Computed values

Task: estimate the MACE-MPA-0 (machine-learned potential) result for monoclinic MnRuBi<sub>4</sub> (P2/m).
Answer: volume 25.5 Å³ per atom

Q: What does r2SCAN give for tetragonal AuAg<sub>4</sub> (I4/mmm)?
A: The volume is 17.3 Å³ per atom.

Task: estimate the r2SCAN result for orthorhombic HoNiGe<sub>2</sub> (Cmcm).
Answer: volume 17.6 Å³ per atom

Q: What does r2SCAN give for SrCaSeS3 (Aem2)?
A: The volume is 23.4 Å³ per atom.

Task: estimate the PBEsol result for La2FeCo3As2N2 (Cm).
Answer: volume 14.0 Å³ per atom

Task: estimate the SevenNet-0 (machine-learned potential) result for TiAu8 (I4/mmm).
Answer: volume 17.8 Å³ per atom

Q: What does PET-OMAD-S (machine-learned potential) give for HgMgTe2 (R3m)?
A: The volume is 33.9 Å³ per atom.

Task: estimate the r²SCAN+rVV10 result for tetragonal MnNi<sub>2</sub> (I4<sub>1</sub>/amd).
Answer: volume 11.4 Å³ per atom

Task: estimate the PBEsol result for FePd3Ni2 (P2/m) (remark: doubtful: it relaxed to a cell whose proportions differ from the given one's by over 8%).
Answer: volume 12.8 Å³ per atom

Task: estimate the PET-MAD-S 1.6 (machine-learned potential) result for ScPo (P63/mmc).
Answer: volume 27.9 Å³ per atom
As measured, ScPo (P63/mmc) has a volume of 26.50 Å³/atom (diffraction).

Q: What does r²SCAN+rVV10 give for TlSe-type InGaTe2 (I4/mcm)?
A: The volume is 29.7 Å³ per atom.

Q: What does PET-OMAD-S (machine-learned potential) give for monoclinic Al<sub>5</sub>NAs<sub>3</sub>Sb (Cm)?
A: The volume is 20.7 Å³ per atom.